DFT results

Calculations on Li$_{2}$AgAl [F-43m] with PBEsol (remark: without LO-TO splitting) yield an ω$_{max}$(Γ) of 406 cm⁻¹.
With r²SCAN, we obtain for PdPtNi6 [Pmm2] (spins ferromagnetic) (remark: doubtful: it includes the strain energy of another functional's geometry) a ΔH$_{f}$ of 0.01 eV atom⁻¹.
Calculations on Ta3Ru3Ge2Si [P-6] with MACE-MPA-0 (machine-learned potential) yield a lowest q = 0 optical phonon frequency ν$_{opt}$ (minus sign if imaginary) of 37.59 cm⁻¹.
Calculations on TiPS$_{3}$ [R-3] (+1% equibiaxial strain in (0001)) with LDA yield a total magnetic moment per atom of 0.07 μB per atom.
With r²SCAN, we obtain for silver aluminum disulfide (AgAlS$_{2}$) [P3m1] (+2% uniaxial deformation along [1-100], cell otherwise fixed) a hole eff. mass (directional harmonic avg.) of 0.849 m0, a strain energy of 2.895 meV per atom and a stress along the uniaxial loading direction (positive for tension) of 2.411 GPa.
With TPSS, we obtain for Ti$_{3}$VAl$_{2}$C$_{2}$ [P3m1] (+2% biaxial strain in (0001), no Poisson relaxation) a N(E) within ~0.2 eV of E$_{F}$ of 0.468 states/eV per atom.
Calculations on In$_{3}$P$_{2}$Sb [P3m1] with PBE (remark: without LO-TO splitting) yield an ω$_{max}$(Γ) of 294 cm⁻¹. Experimentally, In3P2Sb (alloy, F-43m) has a highest zone-centre phonon of 295 cm⁻¹ (film, room-temperature Raman scattering).
With MACE-MPA-0 (machine-learned potential), we obtain for SrIn2As2 [P63/mmc] a lowest q = 0 optical phonon frequency ν$_{opt}$ (minus sign if imaginary) of 30.64 cm⁻¹.
With HSE06, we obtain for YInAl$_{2}$O$_{6}$ [P-3m1] a calculated lowest direct band-gap energy E$_{dir}$ of 4.638 eV.
Calculations on orthorhombic caesium calcium iodide [Pnma] with PBEsol yield an average volume per atom of 42.5 Å^3/atom.
With PBE, we obtain for TaVSe$_{5}$ [C2/m] a calculated electronic band gap of 0.00 eV.
Calculations on ScZrH$_{4}$ [R-3m] (in the ScTiH$_{4}$ lattice) with LDA yield a N(E) within ~0.2 eV of E$_{F}$ of 0.221 states/eV per atom.